Calculated properties

Within PET-OMAD-S (machine-learned potential), Mo<sub>6</sub>SnPb [Pm-3, #200] (biaxial ε<sub>∥</sub> = -1.5%, (001) plane) is found to have a mean atomic volume of 16 Å^3/atom.
Within DFT-r2SCAN, D022 VPt<sub>3</sub> [I4/mmm, #139] is found to have a mean atomic volume of 15 Å^3/atom. Measurements on it find a volume of 14.58 Å³/atom (diffraction).